First-principles data

crystal, space group, lab value, method, remark, result
Ga4C2SSe, I-4, -, DFT-r2SCAN, -, D_calc 5.234 g/cc
Sc₄S₃O₃, #5, -, DFT-PBEsol, -, D_calc 3.212 g/cc; average nearest-neighbor distance 2.198 Å; lattice constant a 5.527 Å; length of lattice vector b 11.26 Å; c lattice constant 5.528 Å; conventional-cell β 103.1 deg
titanium chromium selenide (TiCr₅Se₆), #162, -, DFT-PBEsol, doubtful, D_calc 6.329 g/cc; average nearest-neighbor distance 2.565 Å; lattice constant a 6.326 Å; c lattice constant 5.919 Å; avg. distance from Ti to its 6 NNs 2.609 Å; avg. distance from Cr to its 6 NNs 2.570 Å
strontium zinc silver phosphide (Sr₂ZnAgP₂), #187, -, DFT-r2SCAN, -, D_calc 4.923 g/cc; average nearest-neighbor distance 2.719 Å; lattice constant a 4.256 Å; c lattice constant 8.827 Å; average Zn-site bond length (3 nearest neighbors) 2.457 Å
Hf₃ZrB₂S₂, #156, -, DFT-r2SCAN, -, D_calc 9.228 g/cc; average nearest-neighbor distance 2.450 Å; lattice constant a 3.486 Å; c lattice constant 12.18 Å; average B-site bond length (6 nearest neighbors) 2.377 Å
LaRuGe2, R-3m, -, DFT-r2SCAN, -, D_calc 7.812 g/cc; average nearest-neighbor distance 2.682 Å; lattice constant a 4.211 Å; c lattice constant 15.99 Å; average Ru-site bond length (6 nearest neighbors) 2.544 Å
Nb3RuCN2, Immm, -, DFT-r2SCAN, -, D_calc 8.484 g/cc; average nearest-neighbor distance 2.126 Å; lattice constant a 4.358 Å; length of lattice vector b 4.368 Å; c lattice constant 8.632 Å; average Ru-site bond length (4 nearest neighbors) 2.172 Å
HfMoSe₂Te₂, #187, -, rVV10, -, D_calc 7.405 g/cc; average nearest-neighbor distance 2.755 Å; lattice constant a 3.596 Å; c lattice constant 13.77 Å; average Hf-site bond length (6 nearest neighbors) 2.881 Å
cesium rubidium magnesium chloride (CsRb₂MgCl₅), #71, -, DFT-r2SCAN, -, D_calc 2.929 g/cc; average nearest-neighbor distance 2.804 Å; lattice constant a 4.985 Å; length of lattice vector b 7.562 Å; c lattice constant 15.20 Å; avg. 1NN shell distance (Cl site) 2.525 Å
potassium lanthanum selenide (KLaSe₂), #164, -, DFT-r2SCAN, -, D_calc 4.224 g/cc; average nearest-neighbor distance 3.130 Å; lattice constant a 4.383 Å; c lattice constant 7.938 Å; average K-site bond length (6 nearest neighbors) 3.416 Å
CdZn₄Se₂Te₃, #160, -, DFT-r2SCAN, -, D_calc 5.537 g/cc; average nearest-neighbor distance 2.552 Å; lattice constant a 4.265 Å; c lattice constant 52.23 Å; average Se-site bond length (4 nearest neighbors) 2.563 Å
Cu3TaTe4, P-43m, a = 5.93 Å (X-ray diffraction), DFT-r2SCAN, -, D_calc 6.914 g/cc; average nearest-neighbor distance 2.610 Å; lattice constant a 5.961 Å; average Cu-site bond length (4 nearest neighbors) 2.604 Å
ordered Sn₀.₅Ge₀.₅Se₂, #5, -, DFT-PBEsol, -, D_calc 4.896 g/cc; average nearest-neighbor distance 2.401 Å; avg. distance from Ge to its 4 NNs 2.369 Å; avg. distance from Sn to its 4 NNs 2.558 Å
SrY3Zn2, P4/mmm, -, DFT-r2SCAN, -, D_calc 4.646 g/cc; average nearest-neighbor distance 3.169 Å; lattice constant a 3.617 Å; c lattice constant 13.25 Å; avg. 1NN shell distance (Y site) 3.215 Å
Ra₃SrCa₂Se₃Te₃, #8, -, DFT-r2SCAN, -, D_calc 5.479 g/cc; average nearest-neighbor distance 3.219 Å; lattice constant a 8.135 Å; length of lattice vector b 14.09 Å; c lattice constant 8.212 Å; conventional-cell β 109.3 deg
magnesium lead tin sulfide (MgPb₂SnS₄), #10, -, DFT-r2SCAN, -, D_calc 5.961 g/cc; average nearest-neighbor distance 2.804 Å; lattice constant a 7.038 Å; length of lattice vector b 4.045 Å; c lattice constant 7.095 Å; conventional-cell β 109.0 deg